Calculated properties

HSE06 predicts that neutral Ca_Rb in RbCaCl3 (R3c, No. 161) (pure-element reservoirs, 40-atom supercell) (remark: doubtful: it includes the strain energy of another functional's geometry) has a formation enthalpy of 1.9 eV. HSE06 predicts that Mo_La (site 1 of 2) in La2W2O9 (P-1, No. 2) (1 in every 4 substituted) has a lattice constant a of 6.905 Å, a lattice parameter b of 7.442 Å, a unit-cell parameter c of 7.492 Å, a doped-site bond distance d_avg, averaged over the 9 nearest neighbours of 2.611 Å and a change in cell volume per atom of 1.238 %. HISS predicts that Ge_Si in cubic antiperovskite Ca3SiO (1 in every 7 substituted) has a calculated largest energy gap near the Fermi level of 0.688 eV and a calculated highest occupied to lowest unoccupied eigenvalue gap of 0.688 eV. In experiments on undoped Ca3SiO (Pnma), the band gap is 0.87 eV (powder, diffuse reflectance). HSE06+D3(BJ) predicts that P_S (site 6 of 8) in Ta2WVS8 (P3m1, No. 156) (1 in every 24 substituted) has a max. atomic spin moment ms of 1.131 μ_B. SevenNet-0 (machine-learned potential) predicts that Co11Pb5 (Pm-3m, No. 221) has an atomic volume of 15 Å³ per atom. PBEsol predicts that ScAgGa (P-6m2, No. 187) has a C33 of 118.9 GPa, a C44 of 45.57 GPa and a νH of 0.273. PBEsol+DMFT gives a (10-10) slab of Ti6Pb2O (P-3m1, No. 164) (slab thickness = 5.1 Å) a maximum long-time d-shell magnetic moment in the paramagnetic phase of 0.468 μ_B, a largest unscreened (instantaneous) d-shell local moment of 1.710 μ_B and a quasiparticle mass enhancement of 1.488. PBEsol gives Zr_La in La6Ga2NO (I4/mmm, No. 139) (1 in every 18 substituted) a lattice constant a of 7.041 Å, a unit-cell parameter c of 9.699 Å, a doped-site bond distance d_avg, averaged over the 2 nearest neighbours of 2.188 Å and a change in cell volume per atom of -1.911 %. HSE06 gives Zn_As (6-fold site) in α-As2Te3 (C2/m, No. 12) (1 in every 12 substituted) a calculated largest energy gap near the Fermi level of 0.803 eV and a calculated highest occupied to lowest unoccupied eigenvalue gap of 0.000 eV. Measurements on undoped As2Te3 (C2/m) find a band gap of 0.43 eV. PET-OMAD-S (machine-learned potential) predicts that La3NTeSe (P2_1/m, No. 11) has a formation energy of -1.5 eV/atom. PET-OMat-S (machine-learned potential) gives WPt5 (Cmmm) a frequency of the lowest Γ-point optical mode (negative values denote imaginary frequencies) of 84.65 1/cm. HSE06 predicts that a neutral Mg vacancy in MgAgP (F-43m) (24-atom cell) has a calculated largest energy gap near the Fermi level of 0.646 eV and a calculated highest occupied to lowest unoccupied eigenvalue gap of 0.000 eV. r²SCAN+rVV10 predicts that Bi_Mn in Mg5MnS6 (C2/m, No. 12) (1 in every 4 substituted) has a max. atomic spin moment ms of 4.511 μ_B. PBEsol gives a (110) slab of triclinic CuWO4 (slab thickness = 6.9 Å) (remark: not the ground state) a net spin moment of 0.2 Bohr magnetons per atom. PBEsol gives a (10-10) slab of HfZr2Co3 (P-3m1, No. 164) (slab thickness = 3.8 Å) (remark: doubtful) a net spin moment of 0.0 Bohr magnetons per atom. r2SCAN predicts that TaPt (Pmma) has a N(E) within ~0.4 eV of EF of 0.721 states/eV per atom.